Cd2SiO4 (I-42d), using the Zn2SiO4 cell parameters; HSE06; computed band gap 3.5 eV
NbAlO4 (I-4m2); HSE06; computed band gap 3.2 eV
PtLaSb (P3m1); rev-vdW-DF2; computed band gap 0.0 eV
PtSnTiS6 (R3), P = 4 GPa; SCAN+rVV10; computed band gap 0.4 eV
Zn7Sn3 (C2/m); HSE06; computed band gap 0.0 eV
Au5Ge (P-1); HSE12; computed band gap 0.0 eV
PbSiO4 (C2221), using the SnSiO4 cell parameters; mTASK; computed band gap 2.9 eV
NO2 (P-1), P = 2 GPa; HSE06+D3; computed band gap 4.1 eV
Ta3W5 (P4/mmm); WC; computed band gap 0.0 eV
CdCaPH (P63mc); GW (G0W0 from HSE06); computed band gap 2.4 eV
SrLaZn3In (P3m1); HSE06; computed band gap 0.0 eV
Pb3S2Te (P-3m1); HSE06; computed band gap 0.8 eV
monoclinic WO3 (P21/c), -3% uniaxial strain along [100], other dimensions held; HSE06; computed band gap 3.2 eV; vs observed: unstrained WO3 (P21/c): band gap 2.6 eV (bulk)
MgSrO4 (C2); DD-RSH-CAM; computed band gap 7.4 eV
NaCl-type InTe, (111)-plane biaxial strain: +2.4%, cell clamped out of plane; PBEsol; computed band gap 0.0 eV; vs observed: unstrained InTe (I4/mcm): band gap 0.22 eV (polycrystal, optical absorption)
RuLu2LiO6 (P21/c), using the LiLa2RuO6 cell parameters; r2SCAN; computed band gap 1.1 eV